Relaxed structures from a DFT study of interstitial Pd in La2O3 (P-3m1)

They can include metastable forms and reference structures, such as a clean host or a free molecule. Learned potentials proposed many of the starting structures, and made any amorphous part.

A periodic cell (La24O36Pd, charge -1, net moment 1 μB), relaxed in DD-RSH-CAM:
61
Lattice="7.8705 0 -6.1266 -3.9353 6.8161 -6.1266 3.9353 6.8161 6.1266" pbc="T T T"
O 2.03 5.621 -8.4
O 4.042 8.943 -8.388
O 5.789 5.691 -8.2
La 3.906 4.489 -7.68
La 1.988 7.845 -7.721
La 5.724 7.953 -7.166
O 0.346 6.688 -6.267
O 3.787 6.842 -6.125
O 5.484 10.399 -6.092
O 5.819 3.337 -6.037
O 7.869 6.498 -5.946
O -2.068 7.956 -5.169
La 0.009 9.242 -5.109
La 7.758 2.228 -4.679
La 7.931 9.075 -4.667
La 5.837 12.466 -4.661
La 3.893 2.3 -4.595
La 5.927 5.605 -4.6
La -1.895 5.66 -4.572
La 1.953 5.859 -4.578
La 3.872 9.225 -4.534
O 5.894 7.978 -4.2
O 7.902 11.33 -4.072
O 3.888 4.553 -3.952
O 5.828 1.123 -3.949
O 7.817 4.412 -3.941
O 0.085 4.57 -3.87
O 1.907 8.182 -3.917
O 3.824 11.45 -3.854
Pd -0.28 7.648 -2.98
O 5.907 5.736 -2.257
O 9.728 5.659 -2.266
O 2.037 5.859 -2.183
O 3.994 9.113 -2.17
O 7.85 9.067 -2.219
O -0.017 2.31 -2.067
O 1.88 12.538 -2.067
O 3.917 2.29 -1.998
La 3.906 4.658 -1.585
La 9.809 7.918 -1.554
La 1.908 1.148 -1.473
La 7.813 4.485 -1.543
La 0.055 4.679 -1.507
La 5.93 7.961 -1.524
La -0.112 11.436 -1.501
La 3.952 11.42 -1.459
La 2.076 8.052 -1.406
O -0.006 9.168 -1.003
O 2.045 3.795 -0.103
O 11.368 6.664 -0.143
O 5.941 3.499 -0.027
O 3.999 6.838 -0.036
O 7.765 6.844 -0.006
O 5.955 10.147 -0.02
O 2.361 10.371 0.136
La 1.898 5.641 1.499
La 5.854 5.727 1.566
La 3.977 9.17 1.567
O 2.005 7.975 2.105
O 3.929 4.426 2.216
O 5.906 7.964 2.208

A periodic cell (La24O36Pd, charge -2), relaxed in DD-RSH-CAM with forces of up to 0.16 eV/Å left:
61
Lattice="7.8705 0 -6.1266 -3.9353 6.8161 -6.1266 3.9353 6.8161 6.1266" pbc="T T T"
O 2.013 5.636 -8.38
O 4.051 8.946 -8.384
O 5.761 5.592 -8.128
La 2.001 7.857 -7.704
La 3.868 4.489 -7.645
La 5.766 7.95 -7.188
O 0.342 6.709 -6.273
O 3.802 6.808 -6.137
O 5.482 10.451 -6.103
O 5.824 3.287 -5.99
O 7.881 6.51 -5.945
O -2.111 7.945 -5.264
La 0.005 9.218 -5.081
La 7.761 2.236 -4.686
La 3.905 2.294 -4.585
La 5.925 5.608 -4.621
La -1.899 5.665 -4.551
La 1.947 5.871 -4.571
La 7.943 9.082 -4.635
La 3.915 9.243 -4.55
La 5.824 12.473 -4.646
O 5.905 7.977 -4.187
O 7.819 4.42 -3.958
O 3.898 4.549 -3.964
O 2.008 8.198 -4.007
O 7.885 11.339 -4.04
O 5.842 1.123 -3.929
O 0.102 4.542 -3.882
O 3.819 11.457 -3.841
Pd -0.348 7.555 -3.028
O 5.905 5.741 -2.279
O 9.721 5.672 -2.286
O 2.084 5.862 -2.187
O 3.98 9.118 -2.166
O 7.846 9.058 -2.176
O -0.014 2.311 -2.069
O 1.866 12.537 -2.067
O 3.927 2.292 -2.027
La 7.81 4.495 -1.557
La 3.925 4.651 -1.581
La 1.921 1.156 -1.494
La 0.07 4.705 -1.53
La 9.812 7.922 -1.546
La 5.909 7.958 -1.532
La 1.986 8.07 -1.487
La -0.138 11.447 -1.484
La 3.942 11.427 -1.45
O -0.006 9.242 -0.858
O 5.949 3.533 -0.051
O 2.056 3.803 -0.11
O 11.325 6.65 -0.136
O 4.025 6.809 -0.012
O 7.769 6.824 -0.006
O 5.934 10.127 -0.024
O 2.374 10.404 0.148
La 1.91 5.654 1.482
La 3.975 9.163 1.547
La 5.845 5.714 1.567
O 2.014 7.981 2.121
O 3.928 4.416 2.225
O 5.907 7.956 2.186

A periodic cell (La24O36Pd, charge -1, atomic moments summing to 0.8 μB), relaxed in r2SCAN:
61
Lattice="7.8705 0 -6.1266 -3.9353 6.8161 -6.1266 3.9353 6.8161 6.1266" pbc="T T T"
O 5.945 5.65 -8.383
O 1.804 5.653 -8.392
O 3.963 9.085 -8.145
La 3.918 4.611 -7.665
La 6.006 7.917 -7.7
La 1.88 7.981 -7.712
O 3.995 6.718 -6.154
O 6.181 10.005 -6.228
O 7.867 0.095 -6.061
O 5.972 3.479 -6.129
O 2.307 3.648 -6.081
O 7.853 6.749 -6.147
O 0.087 6.945 -6.122
La 4.06 8.99 -5.099
O 3.984 11.414 -5.081
La 3.944 2.335 -4.665
La 5.925 12.588 -4.694
La 7.914 2.293 -4.604
La -2.032 5.697 -4.62
La 5.963 5.689 -4.57
La 0.148 9.034 -4.588
La 7.871 9.151 -4.628
La 2.106 5.674 -4.547
O 0.029 4.549 -4.177
O 5.934 1.193 -3.959
O -1.935 7.986 -3.961
O 7.879 4.531 -3.901
O 4.057 4.586 -3.858
O 2.186 7.905 -3.917
O 5.808 8.006 -3.904
O 7.801 11.454 -3.947
Pd 2.832 10.095 -3.013
O 3.866 2.251 -2.265
O -0.007 2.302 -2.223
O 1.961 5.632 -2.168
O 0.096 8.954 -2.184
O 7.911 9.175 -2.245
O 5.972 5.724 -2.065
O 9.878 5.674 -2.07
O 2.036 12.584 -2.085
La 1.942 1.188 -1.535
La -0.002 4.524 -1.519
La 3.971 4.505 -1.453
La 6.014 8 -1.482
La 9.835 7.984 -1.532
La 0.084 11.26 -1.506
La 7.905 4.585 -1.449
La 1.999 7.841 -1.399
O 4.009 9.079 -1.065
La 4.021 11.515 -1.054
O 5.651 3.205 -0.151
O 7.953 7.189 -0.129
O 1.893 3.404 -0.021
O 3.871 6.475 0.129
O 1.724 10.352 0.179
La 3.897 9.048 1.448
La 5.849 5.649 1.528
La 1.999 5.619 1.55
O 1.967 7.912 2.12
O 5.87 7.952 2.064
O 3.902 4.48 2.239
